With DFT-LDA, we obtain for CdZn₂S₃ (P3m1) a ρ_calc of 4.614 g/cm³, an average distance from each atom to its closest neighbor of 2.325 Å, a cell length a of 3.844 Å, a lattice constant c of 9.543 Å and an average nearest-neighbor distance at the 4-coordinate S site of 2.368 Å.
Calculations on ZrTi5C2N2 (C2) with MACE-MPA-0 (machine-learned potential) yield a volume of 12.2 A^3/atom.
Calculations on Zr4Co7Ge6 (Im-3m) with DFT (r2SCAN) yield an E_f of -0.54 eV per atom.
Calculations on Hf₃S₄Se₂ (P3̄m1) (biaxially strained by +0.5% in the (0001) plane) with PBE+D3(BJ) yield a cell length a of 3.655 Å, a lattice constant c of 17.56 Å, a ρ_calc of 6.715 g/cm³, an average distance from each atom to its closest neighbor of 2.568 Å, a minimum distance from Se to its nearest neighbors of 2.668 Å and a longest Se–X distance (X = first-shell neighbor) of 2.668 Å.
With SevenNet-l3i5 (machine-learned potential), we obtain for stannite Cu₂CdSnS₄ (I4̄2m) (biaxially strained by -1.2% in the (001) plane) an elastic strain energy of 1.236 meV per atom and a ⟨σ_∥⟩ (tension positive) of -0.763 GPa.
With DFT (PBEsol), we obtain for hcp Pd (P63/mmc) (+4.5% shear strain between [1-100] and [0001]) a density of states N(E) averaged over approximately E_F ± 0.2 eV of 2.294 states/eV per atom, an avg. Fermi velocity v_F of 2.321 10⁵ m/s, an elastic strain energy of 2.945 meV per atom and a shear stress τ of 1.402 GPa.
With DFT (PBEsol), we obtain for ZnMn (Pm-3m) a density of states N(E) averaged over approximately E_F ± 0.2 eV of 0.514 states/eV per atom, an avg. Fermi velocity v_F of 2.812 10⁵ m/s, a spin polarization P close to the Fermi level of -50.83 %, a G_VRH of 46.32 GPa, a Young's modulus E in the Hill approximation of 124.7 GPa and an elastic tensor component C11 of 144.1 GPa.
With PBE+D3(BJ), we obtain for AlB₃N₃P (Pmm2) a cell length a of 2.796 Å, a b lattice parameter of 6.553 Å, a lattice constant c of 5.009 Å, a ρ_calc of 2.395 g/cm³ and an average distance from each atom to its closest neighbor of 1.549 Å.
With DFT (PBE), we obtain for RhPtCu₂Al₈ (C222) an E_f of -0.44 eV per atom.
Calculations on La₂FeAlO₆ (P4/mmm) (P = 6 GPa) with RPBE (remark: doubtful) yield a magnetic moment of 0.26 Bohr magnetons per atom.
With SevenNet-0+D3(BJ) (machine-learned potential), we obtain for GaBSb₂ (P4̄m2) (remark: without LO-TO splitting) a highest optical phonon frequency at Γ of 536 cm⁻¹.
With DFT (r2SCAN), we obtain for TiTaNbC3 (I4mm) a density of states N(E) averaged over approximately E_F ± 0.2 eV of 0.315 states/eV per atom.
With DFT (PBE), we obtain for ordered BaZr₀.₅Ti₀.₅O₃ (P4/mmm) (P = 16 GPa) (remark: doubtful) an orientationally averaged effective hole mass (harmonic average) of 1.256 mₑ.
Calculations on CoNi₃Si₈ (C2/m) with DFT-LDA yield a cell length a of 12.50 Å, a b lattice parameter of 3.773 Å, a lattice constant c of 6.511 Å, a ρ_calc of 5.052 g/cm³, an average distance from each atom to its closest neighbor of 2.289 Å and a β angle of the conventional unit cell of 100.2 °.
Calculations on SiC (R3̄m) with DFT-LDA (remark: without LO-TO splitting) yield a highest optical phonon frequency at Γ of 922 cm⁻¹. In experiments on SiC (3-layer polytype, F-43m), the highest zone-centre phonon is 795 cm⁻¹ (Raman).
With DFT-LDA, we obtain for Mg₂ZnO₃ (P6̄m2) (biaxially strained by +0.5% in the (0001) plane) a CBM effective mass of 0.29 mₑ.